DFT results

| Crystal | Symmetry | System | Theory | Remark | Result | observed |
|---|---|---|---|---|---|---|
| W2MoCrN4 | Cm | neutral N vacancy (next to 3 Cr and 3 W), 24-atom cell | PBEsol | doubtful | average DOS within approximately ±0.4 eV of the Fermi level 0.508 states/eV per atom | - |
| monoclinic Ga2O3 | - | (1 0 0) face, 6.1 Å film | PBE | - | EA 5.0 eV | electron affinity = 4 eV (single crystal, (100) face, photoemission spectroscopy) |
| YInO3 | Pm | - | PBEsol | - | ΔH_f -2.6 eV per atom | - |
| 1T-HfS2 | - | atomically thin sheet, 3 layers | HSE06@PBE | - | VBM depth below vacuum 6.9 eV | - |
| ordered SiSe0.5S1.5 | No. 5 | - | GLLB-SC | - | directionally averaged hole effective mass (harmonic mean) 1.504 m0 | - |
| Co2 Fe3 Ni1 | No. 123 | - | PBEsol | - | lattice constant a 2.835 Å; lattice parameter c 8.194 Å | - |
| Al2 As1 In1 P2 | No. 156 | O substitutional on P (next to 1 Al and 3 In), 1 in 8 | PBEsol | doubtful: the moment doesn't fit the electron count, so bands are partly filled on this k-mesh | theoretical energy gap between occupied and unoccupied states 0.000 eV | - |
| Au2 Ge1 K2 Se4 | No. 70 | (0 1 0) face, 14.0 Å film | HSE06@PBE | - | EA 3.6 eV | - |
| Bi1 Ge1 Sb1 Te4 | No. 160 | atomically thin sheet, 2 layers | r2SCAN+rVV10 | doubtful | EA 4.3 eV | - |
| AgAl | P-6m2 | (11-20) surface, 8.8 Å film | PBE | - | work function φ 4.1 eV | - |
| KInTe2 | I4/mcm | (101) surface, 11.3 Å film | PBE | - | EA 3.5 eV | - |
| H1 Li1 O1 | No. 129 | atomically thin sheet, 3 layers | PBE+D3(BJ) | - | EA 1.0 eV | - |
| H1 Na1 | No. 139 | neutral vacancy on the Na sublattice, under +0.5% of biaxial strain in the (001) plane, 32-atom cell | PBEsol | - | theoretical largest energy gap near the Fermi level 3.465 eV; theoretical energy gap between occupied and unoccupied states 0.000 eV | - |
| Al3 As2 P1 | No. 119 | (1 0 0) face, 4.0 Å film | r2SCAN | - | EA 3.6 eV | - |
| In6P3As2Sb | P3m1 | Te substituting for As (site 2 of 2), 1 in 6 | PBE | doubtful: it includes the strain energy of another functional's geometry | substitution energy E_sub 0.2 eV | - |
| LaAuSb2 | P4/nmm | (100) surface, 4.4 Å film | PET-OMat-S (machine-learned potential) | - | surface energy σ 0.6 J/m² | - |
| ordered PtS0.4Se1.6 | No. 164 | - | optB88-vdW | - | average DOS within approximately ±0.4 eV of the Fermi level 0.247 states/eV per atom | - |
| tetradymite (Bi2Te2S) | - | - | r2SCAN+D3(BJ) | - | theoretical energy band gap 0.6 eV | band gap = 0.22 eV (polycrystal, from the Seebeck coefficient against temperature) |
| SbGaSe2Te | R3m | sheet, 2 layers | PBE+D3(BJ) | - | cleaving energy 0.5 J/m² | - |
| ordered Ge0.5Si0.5O2 | No. 14 | - | HSE06@PBE | - | theoretical largest energy gap near the Fermi level 4.831 eV; theoretical energy gap between occupied and unoccupied states 4.831 eV | - |
| CuPt-ordered InAs0.5Sb0.5 | No. 160 | (11-20) face, 8.9 Å film | PBEsol | - | VBM depth below vacuum 4.7 eV | - |
| MgZnTe2 | P-4m2 | Au substituting for Zn, 1 in 8 | AM05 | doubtful | total spin magnetic moment of the cell 0.000 Bohr magnetons; maximum atom-resolved spin moment 0.000 Bohr magnetons | - |
| In5GaAl2P8 | Fmm2 | - | SevenNet-l3i5 (machine-learned potential) | - | polycrystalline longitudinal elastic wave velocity v_l 5.315 km/s; shear sound speed (polycrystalline) 3.062 km/s; Debye temperature from elastic constants 349.5 K | - |
| Ti2CN | R-3m | (10-10) surface, 3.5 Å film | PW91 | doubtful: it includes the strain energy of another functional's geometry | surface energy σ 2.8 J/m² | - |